compound; symmetry; theory; result; measured
Ti2Ag; I4/mmm; PET-OMATPES (a learned potential that was trained on r2SCAN), at its own relaxed structure and not DFT's; ΔH_f -0.07 eV atom⁻¹; formation enthalpy = -6.901 kJ/mol (powder, direct synthesis calorimetry)
orthorhombic chromium monoarsenide; -; SCAN; ΔH_f -0.38 eV atom⁻¹; -
rhombohedral lithium nitrate; R-3c; PET-OMATPES (a learned potential that was trained on r2SCAN), at its own relaxed structure and not DFT's; ΔH_f -0.99 eV atom⁻¹; formation enthalpy = -482.9 kJ/mol (298.15 K, National Bureau of Standards evaluation of thermochemical measurements)
hexagonal iron monogermanide; -; HSE06+D3; "unit-cell edge length a 4.996 angstrom; cell length c 4.143 angstrom"; a = 5.003 Å (hexagonal, X-ray diffraction)
rock-salt silver monobromide; Fm-3m; PBE0; calculated bandgap energy 2.70 eV; band gap = 2.5 eV (powder, UV-vis diffuse reflectance)
CaCl2-type calcium dibromide; -; hybrid DFT (HSE06); "unit-cell edge length a 6.634 angstrom; b 6.909 angstrom; cell length c 4.376 angstrom"; a = 6.584, b = 6.871, c = 4.342 Å (diffraction, on the paper's own axes)
orthorhombic thallium tetrathiophosphate; Pnma; r2SCAN+rVV10, corrected for spin-orbit coupling; ΔH_f -0.46 eV atom⁻¹; -
Bi2Ga4O9; Pbam; BEEF-vdW; average volume per atom 13.8 A^3/atom; volume = 12.96 Å³/atom (diffraction)
CuHg(SeO3)2; P21/c; HSE06+D3; ΔH_f -0.69 eV atom⁻¹; -
PtPb; P63/mmc; SCAN; ΔH_f -0.26 eV atom⁻¹; formation enthalpy = -69.39 kJ/mol (high-temperature direct synthesis calorimetry)
matlockite-type strontium fluoride chloride; -; revPBE; compression modulus 40 GPa; bulk modulus = 61 GPa
tetragonal OsAl2; I4/mmm; B3LYP; average volume per atom 14.1 A^3/atom; -